Compound; Space group; System; Functional; Remark; Calculated bandgap energy [eV]; lab value
O2V(010) surface; P-1, #2; 10.0 Å slab; hybrid DFT (HSE06); doubtful; 1.73; bulk O2V (P-1): band gap 0.6 eV (infrared micro-reflectance and micro-ellipsometry)
Ag2AlAu5; Pbam, #55; -; DFT-PBEsol; -; 0.00; -
ordered W0.5Mo0.5Si; P4mm, #99; -; DFT (r2SCAN); -; 0.00; -
CrV7(100) surface; I4/mmm, #139; 4.2 Å slab; hybrid DFT (HSE06); -; 0.00; -
I2PdSe6; P-1, #2; 2D sheet, 2L; r2SCAN+D3(BJ)-ATM; -; 0.99; -
HfMgZn(100) surface; P4/nmm, #129; 6.4 Å slab; r2SCAN+SOC; -; 0.00; -
ordered Hf0.5Zr0.5S1.75Se0.25; Cm, #8; 2D sheet, 1-layer slab; DFT (LDA); -; 0.82; -
CoMg3Zn5; P-62m; -; DFT-PBEsol; -; 0.00; -
S2SiTe3Y6(010) surface; C2/m, #12; 12.2 Å slab; DFT (r2SCAN); -; 0.00; -
ordered Zr0.25Ti0.75Te2; R-3m, #166; 2D sheet, 1-layer slab; DFT (LDA); -; 0.00; -
Si2WZr2; P4/mbm, #127; -; HSE03; -; 0.00; -
AlAs3In2(100) surface; C2, #5; 6.3 Å slab; HSE12; -; 1.13; -
AgP2ScSe6; P-31c, #163; 2D sheet, 3L; HSE06+D3; doubtful: the cell may not be fully relaxed; 2.63; -
ordered In0.75Ga0.25Te0.25Se0.75; Cm, #8; -; HSE06+D3(BJ); -; 0.65; -
AlMgNbRu; F-43m, #216; -; hybrid DFT (HSE06); -; 0.85; -
hexagonal TbH3O3; P63/m; (0001) surface, 7.0 Å film; DFT (r2SCAN); -; 1.18; -
Ga2PdRu(110) surface; P4/mmm, #123; 4.3 Å slab; HSEsol; -; 0.00; -
Ca3Sn2PbHg3O6Cl6; Cm; -; HSE12s; -; 3.21; -
BInN2(110) surface; I-42d, #122; 9.5 Å slab; HSEsol; -; 1.92; -
ordered Cs0.2Rb0.8I(001) surface; Immm, #71; 13.0 Å slab; HISS+SOC; -; 4.41; -
ordered Mg0.5Cd0.25Zn0.25O(11-20) surface; P3m1, #156; 6.7 Å slab; HSEsol; -; 2.98; -
SnGe4S3Te2; R3m; (11-20) surface, 8.1 Å film; hybrid DFT (HSE06); -; 1.20; -
Ca3In3MgSr; R3m, #160; -; mBEEF; -; 0.00; -
Ag4Ge8Hf3Nb; I4mm, #107; -; DFT-PBEsol; -; 0.00; -